Computed values

HSE06@PBE run on Ga₂Ge₂O₇ in C2/c, no. 15, (001) surface, 4.6-Å-thick slab finished: E_vac − E_VBM = 8.26 eV
MACE-MPA-0 (machine-learned potential) run on Au5CuSn6 in C2/m, neutral Sn vacancy (next to 4 Au and 2 Cu), 36-atom cell, from the pure elements finished: defect formation energy = 1.15 eV
DFT (PBEsol) run on HgZn₃S₄ in P-4m2, no. 115, Cu-on-Hg substitution (CuHg), +1.2% biaxial strain in the (001) plane (indexed on the ordered cell), 1 in 4 (remark: doubtful) finished: net μ_spin per cell = 0.407 μB, largest local spin magnetic moment μ_spin = 0.136 μB
DFT (PBEsol) run on BAlAsSb in Pmm2, no. 25 finished: cell length a = 3.781 angstrom, cell parameter along the b axis = 3.846 angstrom, c-axis lattice parameter = 5.668 angstrom
DFT (PBEsol) run on MoCrSi₂ in P2₁, no. 4 (remark: doubtful) finished: DOS within ~0.2 eV of E_F = 0.750 states/eV per atom
DFT (PBE) run on HfTiSi2 in Pmc21, (010) surface, 15.4 Å film finished: ⟨d_NN⟩ = 2.523 angstrom, z_max − z_min of the slab's atomic positions = 14.47 angstrom, shortest interatomic distance d_min = 2.389 angstrom
DFT (r2SCAN) run on Zr₃TiN₂ in Amm2, no. 38, (010) surface, 15.4-Å-thick slab (remark: doubtful: it includes the strain energy of another functional's geometry) finished: surface energy σ = 2.32 J m-2
DFT (r2SCAN) run on wolframite InTaO4 in P2/c finished: cell length a = 4.843 angstrom, cell parameter along the b axis = 5.800 angstrom, c-axis lattice parameter = 5.168 angstrom; vs experiment: a = 4.826, b = 5.775, c = 5.155 Å (wolframite, powder XRD, on the paper's own axes)